Calculated properties

Q: What does SOGGA give for tetragonal CsFH2Mg in P4/mmm?
A: The heat of formation is -1.19 eV atom⁻¹.

Q: What does HSE06 give for PbSTe in P63mc (remark: doubtful)?
A: The density of electronic states g(E) within roughly 0.2 eV on either side of the Fermi level is 0.798 states/eV per atom.

Task: estimate the LDA result for monoclinic Se2Te in C2 (biaxial ε_∥ = -1.5%, (010) plane) (remark: doubtful: it relaxed to a cell whose proportions differ from the given one's by over 8%).
Answer: computed band gap 0.00 eV

Q: What does LDA give for HfVF6 in Fm-3m?
A: The computed band gap is 1.15 eV.

Measurements on Ca2SnO4 (Pbam) at ambient pressure find a volume of 13.02 Å³/atom (diffraction).
Q: What does rigid-ion Morse (force field) give for orthorhombic Ca2SnO4 (calcium tin oxide) in Pbam (at 9 GPa)?
A: The cell volume per atom is 12.4 Å^3/atom.

Q: What does r²SCAN give for orthorhombic CaSn2Se3 (calcium tin selenide) in Immm (shear strain of +1.5% between the [001] and [010] directions) (remark: doubtful: the cell may not be fully relaxed)?
A: The lowest zone-center optical phonon frequency (negative if imaginary) is -35.31 1/cm and the average high-frequency dielectric constant is 15.81.

Task: estimate the PBEsol+SOC result for tetragonal TiRhZn intermetallic in P4mm.
Answer: density of electronic states g(E) within roughly 0.2 eV on either side of the Fermi level 0.583 states/eV per atom

Q: What does r2SCAN+rVV10 give for PtNi2Co3 in P4/mmm?
A: The cell volume per atom is 11.5 Å^3/atom.